1. HfSnO4 (Cmmm): DFT-PBEsol bulk modulus B0 209 GPa
2. lithium auride (LiAu) (P4/nmm), (4,4) superlattice: DFT-HSE06 DOS within ~0.4 eV of EF 0.275 states/eV per atom
3. In2AlP3 (C2221): DFT-PBEsol formation energy from the elements -0.33 eV atom⁻¹
4. MgZnTiSnO6 (R3): MACE-MPA-0 (machine-learned potential) c44 37.36 GPa, ω_max(Γ) of the simulation cell 654.8 1/cm, Poisson's ratio (Voigt–Reuss–Hill average) 0.306, isotropic aggregate VP 6.106 km s⁻¹, shear sound speed (polycrystalline) 3.227 km s⁻¹, Debye temperature from elastic constants 478.0 K
5. Pb5S3Se2 (C2/m): DFT-r2SCAN (remark: doubtful) directionally averaged hole effective mass (harmonic mean) 0.143 m_e
6. RhPt2Sn (P4/mmm): optB88-vdW V/N 16.5 A^3/atom
7. In3PAs2 (Imm2): optB86b-vdW formation energy from the elements -0.18 eV atom⁻¹
8. Ba2CoSbO6 (Fm-3m): DFT-PBEsol (remark: not the ground state) bulk modulus B0 142 GPa
9. Ta3W5 (I-4m2): DFT-PBEsol resistivity ρ at 300 K 4.2 uOhm cm
10. GaAlB2N4 (Cm): SCAN (remark: doubtful: it includes the strain energy of another functional's geometry) formation energy from the elements -1.01 eV atom⁻¹
11. wurtzite ZnS (P63mc), -1% biaxial strain in the (10-10) plane: PBEsol+D3 V/N 18.9 A^3/atom [measured: unstrained ZnS (P63mc): volume = 19.81 Å³/atom (diffraction)]
12. Sr2Cu (I4/mcm): PET-MAD-S 1.6 (machine-learned potential) c44 6.16 GPa, Poisson's ratio (Voigt–Reuss–Hill average) 0.316, isotropic aggregate VP 3.105 km s⁻¹, shear sound speed (polycrystalline) 1.612 km s⁻¹, Debye temperature from elastic constants 162.8 K
13. dicobalt carbide (Co2C) (Pnnm), -1.2% axial strain in the [100] direction: OFR2 V/N 8.8 A^3/atom [measured: unstrained Co2C (Pnnm): volume = 9.38 Å³/atom (diffraction)]
14. Ga5P2Sb3 (I-4m2): DFT-PBEsol Voigt–Reuss–Hill shear modulus 36.29 GPa, modulus of elasticity (Hill average) 90.99 GPa, c11 115.5 GPa, c12 25.12 GPa, c13 43.87 GPa, c33 96.78 GPa
15. Cs2OsO2Cl4 (C2/m): DFT-HSE06 theoretical Eg 3.43 eV
16. La2Fe2Al2C (C2/m), +0.8% biaxial strain in the (001) plane: optB88-vdW theoretical Eg 0.00 eV
17. Pb3SnO6 (R-3), 3 GPa: DFT-PBEsol V/N 14.0 A^3/atom
18. pyrophyllite dehydroxylate (Al2Si4O11), biaxial ε∥ = +2.25%, (001) plane: rVV10 strain-induced change in total energy 12.09 meV per atom, average in-plane stress (tensile positive) 6.710 GPa
19. half-Heusler LuNiSb (F-43m), at 8 GPa: DFT-r2SCAN V/N 18.8 A^3/atom [measured: LuNiSb (F-43m) at ambient pressure: volume = 20.04 Å³/atom (diffraction)]
20. CsLiTe (P-6m2): PET-OMAD-S (machine-learned potential) Voigt–Reuss–Hill shear modulus 10.27 GPa, modulus of elasticity (Hill average) 25.77 GPa, c11 35.66 GPa, c12 14.57 GPa, c13 7.49 GPa, c33 29.59 GPa
21. ZrZnPb2 (P4/mmm), 1.5 GPa: DFT-HSE06 (remark: without LO-TO splitting) highest phonon wavenumber at q = 0 (without LO–TO splitting) 164 1/cm
22. Ti2HfRh3 (P4/mmm): SevenNet-l3i5 (machine-learned potential) softest optical mode frequency at q = 0 (negative if unstable) -30.15 1/cm
23. NaBaAgVSe4 (I-4): SevenNet-0 (machine-learned potential) (remark: without LO-TO splitting) highest phonon wavenumber at q = 0 (without LO–TO splitting) 269 1/cm
24. MgCd2As2 (P-3m1): WC (remark: without LO-TO splitting) highest phonon wavenumber at q = 0 (without LO–TO splitting) 212 1/cm